Calculated properties

[r2SCAN+D3(BJ)] rhombohedral Sb2SeTe2 (space group #160), ultrathin sheet, 1 layer (remark: doubtful): electron affinity = 4.1 eV
[SCAN] rhombohedral GeSb2SeTe3 (space group #160), ultrathin sheet, 2 layers (remark: doubtful): work function Φ = 5.9 eV
[r2SCAN meta-GGA] D019 GaFe3 (0001) surface (space group #194), 8.2 Å film (remark: doubtful: it includes the strain energy of another functional's geometry): γ_surf = 1.8 J/m^2
[HSE06@PBE] rhombohedral NbTaLi2O6 (11-20) surface (space group #148), 5.2 Å film (remark: doubtful: the cells may differ in a second way, such as a distortion that only some of them made, so their differences needn't come from the stated change): ionization energy = 7.8 eV
[DFT (PBE)] wurtzite magnesium telluride, under -0.5% of biaxial strain in the (0001) plane: unit cell dimension a = 4.585 Å, cell length c = 7.530 Å; vs expt.: unstrained MgTe (wurtzite, P63mc): a = 4.53, c = 7.38 Å
[r2SCAN meta-GGA] tetragonal NiFeB2 (space group #119), neutral B monovacancy (V(B)) (site 2 of 2), 32-atom cell: density of states N(E) averaged over approximately E_F ± 0.4 eV = 0.384 states/eV per atom, spin polarization near the Fermi level = -16.24 %, total magnetic moment per cell = 12.25 μ_B, maximum atom-resolved spin moment = 2.100 μ_B
[DFT (PBEsol)] monoclinic NiPdPt2Si4 (space group #6): density of states N(E) averaged over approximately E_F ± 0.4 eV = 0.292 states/eV per atom
[DFT (PBEsol)] orthorhombic TiHfSi4 (space group #38), Ga dopant on a Si site (Ga(Si)) (site 3 of 4), 25% Ga: unit cell dimension a = 3.624 Å, b = 3.629 Å, ⟨d_NN⟩ (dopant site, 8-fold coordination) = 2.670 Å, relative variation of the volume per atom = 2.232 %
[r2SCAN+D3(BJ)] HfZrSi2O8 (space group Cm): calculated width of the largest electronic gap close to E_F = 4.692 eV, calculated gap between the highest occupied and lowest unoccupied levels = 4.692 eV
[MS2] InS (indium(II) sulfide), ultrathin sheet: ionization energy = 6.6 eV
[DFT (PBE)] TiO2 (space group P3121): crystal density = 2.201 g cm⁻³, mean distance to the closest neighbouring atom = 1.819 Å, unit cell dimension a = 5.749 Å, cell length c = 6.316 Å, avg. distance from Ti to its 4 NNs = 1.819 Å; vs expt.: TiO2 (rutile, P42/mnm): density = 4.17 g/cm³
[revPBE] hexagonal MoHfN2 (space group #187): density of states N(E) averaged over approximately E_F ± 0.4 eV = 0.567 states/eV per atom
[DFT (PBE)] RbLiCu2Te2 (space group P-3m1): unit cell dimension a = 4.441 Å, cell length c = 8.767 Å
[PET-OMAD-S (machine-learned potential)] monoclinic MgCaC2N4 (010) surface (space group #12), 6.9 Å film: γ_surf = 0.6 J/m^2
[DFT (PBEsol)] orthorhombic NiGe (space group Pnma), (010) surface, 6.9 Å film: γ_surf = 1.7 J/m^2
[r2SCAN meta-GGA] trigonal Ta6CN2 (space group #149): V/N = 13 Å3/atom
[r2SCAN meta-GGA] orthorhombic WSiGe (010) surface (space group #59), 12.1 Å film: work function Φ = 4.6 eV
[r2SCAN+D3(BJ)] monoclinic AlGa2In2P2As3 (space group #8) (remark: doubtful: it includes the strain energy of another functional's geometry): formation energy per atom = -0.4 eV/atom
[HSE06@PBE] 1T-PtS2 (space group P-3m1): calculated width of the largest electronic gap close to E_F = 0.884 eV, calculated gap between the highest occupied and lowest unoccupied levels = 0.884 eV; vs expt.: band gap = 0.7 eV (powder, quoted from Hulliger)
[DFT (PBE)] orthorhombic Cd2SeSO8 (space group #38): V/N = 15 Å3/atom
[DFT (PBEsol)] orthorhombic Nb3TaO8 (space group #65), neutral O monovacancy (V(O)) (site 1 of 3), 24-atom cell (remark: doubtful: the average over energy may be far from the value at the Fermi level itself, and can even change the other way): density of states N(E) averaged over approximately E_F ± 0.4 eV = 0.295 states/eV per atom
[r2SCAN meta-GGA] ZrNiAl (space group P-62m), (10-10) surface, 6.0 Å film (remark: doubtful: it includes the strain energy of another functional's geometry): γ_surf = 2.3 J/m^2
[DFT (PBEsol)] WC-type vanadium(III) nitride (11-20) surface, 4.1 Å film: work function Φ = 4.1 eV; vs expt.: VN (Fm-3m): work function = 3.56 eV
[HSE06@PBE] Sb2SeS2, ultrathin sheet (remark: doubtful): ionization energy = 5.6 eV
[AM05] TaNb (space group Cmme), (010) surface, 7.0 Å film: work function Φ = 4.3 eV
[vdW-DF2] Zn2GaAl3O8 (space group Cm), neutral Zn vacancy (site 2 of 2), 28-atom cell, from the pure elements (remark: doubtful: it includes the strain energy of another functional's geometry): E_form = 5.4 eV
[DFT (PBE)] ZnCdHfGeO6 (space group R3): effective mass of electrons = 0.28 m₀
[DFT (PBEsol)] trigonal ZnCdSe2 (11-20) surface (space group #156), 8.4 Å film: electron affinity = 4.2 eV
[PBE+D3(BJ)] monoclinic PtSSe (space group #11), neutral Pt monovacancy (V(Pt)), 24-atom cell, from the pure elements: E_form = 2.8 eV
[PET-OMAD-S (machine-learned potential)] Ga3AlN4 (space group P3m1), (11-20) surface, 8.0 Å film: γ_surf = 1.9 J/m^2
[vdW-DF-cx] orthorhombic Al3SbAs2 (space group #44), Se dopant on a Sb site (Se(Sb)), 1 in 5 (remark: doubtful: it includes the strain energy of another functional's geometry): energy of substitution = -0.2 eV
[PBE+D3(BJ)] rhombohedral CaBaF4 (space group #166), Lu dopant on a Ba site (Lu(Ba)), 1 in 4: total magnetic moment per cell = 0.998 μ_B, maximum atom-resolved spin moment = 0.032 μ_B